DFT results

formula	symmetry	system	method	remark	result	lab value
SrH2PbO2Br2	Cm	-	DFT-r2SCAN	-	formation enthalpy -1.7 eV/atom	-
(010) ordered Mg0.5Zn0.5Te surface	Pna2_1	film thickness 13.3 Å	r²SCAN+D3(BJ)-ATM	-	electron affinity χ 3.0 eV	-
ordered Ge0.125Si0.875	R-3m	nitrogen-for-germanium substitution, +0.8% equibiaxial strain in (0001) ∥ cubic {111}, replacing 1 in every 4	DFT-PBEsol	-	energy of substitution 1.4 eV	-
(010) LaCoN3 surface	C2/m	film thickness 8.0 Å	DFT-HSE06	-	IP 3.3 eV	-
BeHg3Te4	Amm2	-	DFT-HSE06	-	calculated bandgap 0.6 eV	-
Sc4In3N7	Imm2	carbon-for-nitrogen substitution (site 3 of 7), 1/14 substitution	DFT-r2SCAN	-	energy of substitution 3.7 eV	-
YCuSe2	P2/m	-	PET-OMat-S (machine-learned potential)	-	bulk modulus K 53 GPa	-
(100) HfNiSi2 surface	P4/nmm	film thickness 14.6 Å	DFT (LDA)	-	calculated bandgap 0.0 eV	-
La4CoBi2	Cmmm	-	PBEsol+DMFT	-	maximum long-time d-shell magnetic moment in the paramagnetic phase 0.064 μ_B; max. instantaneous d moment 1.380 μ_B; quasiparticle mass enhancement 1.037	-
Sc2InSe	R-3m	gallium-for-indium substitution, 1/7 substitution	DFT-PBEsol	-	DOS near E_F (about ±0.4 eV) 0.503 states/eV per atom	-
TiAu9	C2/m	-	EAM (force field)	without LO-TO splitting	highest Γ-point phonon frequency 192 cm^-1	-
Pu4As3P	Pm-3m	-	DFT-PBEsol	-	formation enthalpy -1.2 eV/atom	-
Pd6Ag2Ge	P-62m	neutral silver on the palladium site (13-fold site), supercell size: 27 atoms	DFT-r2SCAN	-	DOS near E_F (about ±0.4 eV) 0.409 states/eV per atom	-
LaBiO3	R-3	(10-11) surface, 10.2 Å film	DFT-HSE06	-	IP 6.3 eV	-
Y3Sc3In2N8	P2/m	sulfur-for-nitrogen substitution (next to 1 In, 2 Sc and 3 Y), 1/16 substitution	r²SCAN+D3(BJ)-ATM	-	calculated widest DOS gap near the Fermi level E_F 1.151 eV; calculated occupied-unoccupied gap 0.000 eV	-
SnGeSeTe	R3m	(11-20) surface, 4.2 Å film	LAK	doubtful: it includes the strain energy of another functional's geometry	surface energy 0.1 J/m2	-
La3PtCu	C2/m	-	PET-OMAD-S (machine-learned potential)	-	volume per atom 27 Å³ per atom	-
(010) LaScNiS3 surface	P2_1/m	film thickness 7.5 Å	DFT-r2SCAN	-	IP 4.0 eV	-
FeCuO3	R-3	-	r²SCAN+rVV10	not the ground state	highest spin magnetic moment among all atomic sites 1.860 μ_B	-
(001) Ru2O5 surface	C2/m	film thickness 9.7 Å	PBEsol+DMFT	-	maximum long-time d-shell magnetic moment in the paramagnetic phase 0.350 μ_B; max. instantaneous d moment 1.686 μ_B; quasiparticle mass enhancement 1.317	-
CdI2-type VBr2	-	2D form, 2L	DFT (LDA)	not the ground state	highest spin magnetic moment among all atomic sites 2.529 μ_B	-
(110) MnCo5 surface	P4/mmm	film thickness 5.2 Å	DFT-HSE06	doubtful: it includes the strain energy of another functional's geometry	surface energy 1.1 J/m2	-
SnSe	I4/mmm	-	PET-OMat-S (machine-learned potential)	-	volume per atom 30 Å³ per atom	SnSe (Fm-3m): volume 27.27 Å³/atom (diffraction)
(001) ScTi3 surface	Pmmn	film thickness 10.4 Å	HISS	-	workfunction 3.4 eV	-